DFT results

| crystal | symmetry | system | measured | theory | remark | result |
|---|---|---|---|---|---|---|
| RbCuFeTe2 | I-4m2, tetragonal | - | - | DFT-PBEsol | not the ground state | enthalpy of formation -0.29 eV/atom |
| Hg2Zn2SSe3 | R3m | - | - | DFT-PBEsol | - | volume 24.7 Å³ per atom |
| SnTiSe4 | C2, monoclinic | - | - | rVV10 | - | enthalpy of formation -0.64 eV/atom |
| Li5Ge | R32, rhombohedral | - | - | RPA@PBEsol | doubtful: it includes the strain energy of another functional's geometry | enthalpy of formation -0.22 eV/atom |
| LuPd2Sb | Fm-3m, cubic | - | - | hybrid DFT (HSE06) | - | enthalpy of formation -1.07 eV/atom |
| TlInB2O6 | R-3, rhombohedral | -3% (11-20) biaxial strain, out-of-plane dimension fixed | - | DFT-PBEsol | - | mh* (harmonic average over directions) 1.282 m₀; total energy per atom referenced to zero strain 23.18 meV atom⁻¹; average in-plane stress (σxx + σyy)/2 (tensile > 0) -11.68 GPa |
| UFeS3 | Cmcm, orthorhombic | - | - | DFT (LDA) | - | DOS near EF (about ±0.2 eV) 1.417 states/eV per atom; electron spin polarization in an energy window around EF 84.14 %; maximum local spin moment 1.576 Bohr magnetons |
| Ag2Sb2MnSe6 | C2/c, monoclinic | - | - | EV93 | - | theoretical band gap Eg 0.00 eV |
| ZnCdTe2 | P-4m2 | +3% uniaxial strain along [110] | - | DFT (r2SCAN) | - | theoretical minimum direct band gap 1.280 eV |
| CrPt2Cd | P4/mmm, tetragonal | +2.4% uniaxial strain parallel to [110] | - | AM05 | - | DOS near EF (about ±0.4 eV) 0.789 states/eV per atom; maximum local spin moment 2.415 Bohr magnetons |
| ordered WSe0.5Te1.5 | Pm, monoclinic | +0.75% biaxial strain parallel to (001) | - | r2SCAN+D3(BJ) | - | DOS near EF (about ±0.2 eV) 0.173 states/eV per atom; total energy per atom referenced to zero strain 1.643 meV atom⁻¹; average in-plane stress (σxx + σyy)/2 (tensile > 0) 1.384 GPa |
| TaNb2N3 | Immm, orthorhombic | - | - | DFT (LDA) | - | DOS near EF (about ±0.2 eV) 0.467 states/eV per atom |
| InYAl | P-62m, hexagonal | lattice fixed to that of InYZn | - | r2SCAN+rVV10 | - | theoretical band gap Eg 0.00 eV |
| GeSi6C | Amm2, orthorhombic | - | - | optB86b-vdW | - | DOS near EF (about ±0.2 eV) 0.091 states/eV per atom |
| C2N4O4S3 | C2/c, monoclinic | - | - | HSE06+D3 | - | electron effective mass m* 3.03 m₀ |
| Lu2ScAlO6 | C2/m | +3% uniaxial strain along [010] | - | DFT-PBEsol | without LO-TO splitting | maximum zone-center phonon frequency (no LO-TO splitting) 695 1/cm |
| Nb4AgAlC2 | P-6m2, hexagonal | - | - | DFT-PBEsol | - | volume 14.6 Å³ per atom |
| UIr2Si2 | P4/nmm | - | a = 4.083, c = 9.825 Å (single crystal, 295 K, single-crystal XRD) | DFT-PBEsol | not the ground state | lattice constant a 4.057 Å; unit-cell parameter c 9.815 Å; mass density 13.95 g/cc; nearest-neighbor distance averaged over all atoms 2.511 Å |
| Pb2RuTaO6 | P4/mmm, tetragonal | at a pressure of 10 GPa | - | DFT-PBEsol | - | total magnetic moment per atom 0.08 μ_B/atom |
| COTe | R3m, rhombohedral | - | - | HSE06+D3 | - | theoretical band gap Eg 3.98 eV |
| NbSn4S6Se4 | P3m1, trigonal | shear strain of +2.4% between the [11-20] and [1-100] directions | - | HSE06+D3(BJ) | - | theoretical band gap Eg 0.00 eV |
| Lu3Ru2Zn4 | C2/m | - | - | DFT-PBEsol | - | theoretical band gap Eg 0.00 eV |
| In4Ga2AlAs7 | C2, monoclinic | +1.6% biaxial strain parallel to (001) | - | hybrid DFT (HSE06) | - | theoretical minimum direct band gap 0.687 eV; total energy per atom referenced to zero strain 4.707 meV atom⁻¹; average in-plane stress (σxx + σyy)/2 (tensile > 0) 1.657 GPa |
| hexagonal WC | P-6m2, hexagonal | +1.5% (11-20) biaxial strain, out-of-plane dimension fixed | unstrained WC (P-6m2): band gap = 0 eV (a metal, no gap) | DFT (LDA) | - | theoretical band gap Eg 0.00 eV |
| ordered Ba0.5Ca0.5InBi2 | Imma, orthorhombic | - | - | DFT-PBEsol | doubtful | DOS near EF (about ±0.4 eV) 0.475 states/eV per atom |
| U2Co3Si | P6_3/mmc, hexagonal | - | - | hybrid DFT (HSE06) | - | total magnetic moment per atom 0.37 μ_B/atom |
| RbSbV2O6 | I-42m, tetragonal | at a pressure of 3 GPa | - | DFT-PBEsol | - | DOS near EF (about ±0.2 eV) 0.411 states/eV per atom; electron spin polarization in an energy window around EF -2.25 %; maximum local spin moment 0.203 Bohr magnetons |
| Li2MnCl4 | I-4, tetragonal | parallel spin alignment | - | DFT (r2SCAN) | - | maximum local spin moment 4.373 Bohr magnetons |
| GeSnO3 | R3m, rhombohedral | - | - | hybrid DFT (HSE06) | doubtful: two programs disagree under PBEsol | theoretical band gap Eg 1.98 eV |
| ordered RbPt2Se0.5S2.5 | Cm, monoclinic | - | - | evGW0@r2SCAN | - | theoretical band gap Eg 2.24 eV |
| CrAu2Ni | I-4m2 | -1.2% uniaxial strain along [110] | - | MACE-MPA-0 (machine-learned potential) | - | total energy per atom referenced to zero strain 1.170 meV atom⁻¹; uniaxial normal stress (compression negative) -2.070 GPa |
| Cu2HgGeSe3Te | Ama2 | - | - | DFT (r2SCAN) | - | mass density 6.449 g/cc; nearest-neighbor distance averaged over all atoms 2.461 Å; lattice constant a 8.338 Å; unit-cell parameter b 8.347 Å; unit-cell parameter c 11.32 Å |